First-principles data

TeZn (P6422), (10-10) slab, 13.5 Å thin film by MACE-MPA-0 (machine-learned potential) → specific surface energy 0.21 J/m²; vs measured: TeZn (F-43m): surface energy = 0.56 J/m² ((110) face, fracture energy, fracture experiments)
orthorhombic Bi2S3, freestanding sheet, 2L by HSE06@PBE → theoretical minimum vertical band gap 2.049 eV; vs measured: Bi2S3 (Pnma): smallest direct gap = 1.7 eV (electrodeposited film)
GeHfO8Zr2 (P-42m) by vdW-DF-C09 (remark: doubtful: it includes the strain energy of another functional's geometry) → formation energy from the elements -3.30 eV atom⁻¹
HfS2Se2Zr (Cm), freestanding sheet, 1-layer-thick film by HSE06@PBE → ionisation energy 6.21 eV
tetradymite-type Sb2SeTe2 (R-3m) by CHGNet 0.3.0+D3(BJ) (machine-learned potential) → mean atomic volume 29.7 A^3/atom; vs measured: volume = 30.32 Å³/atom (302 K, diffraction)
Sb4Se3Te3 (Pm), freestanding sheet, 1-layer-thick film by HSE06@PBE (remark: doubtful) → electron affinity (EA) 3.96 eV
Ca4OP2 (I4/mmm) by PBE → theoretical electronic band gap 1.28 eV
Li3Al2GaO6 (C2/m) by PBEsol → D_calc 3.998 g/cm^3, nearest-neighbor distance averaged over all atoms 1.966 angstrom, lattice parameter a 4.923 angstrom, cell length b 8.526 angstrom, length of lattice vector c 5.035 angstrom, ∠(a, c) of the conventional cell 109.0 degrees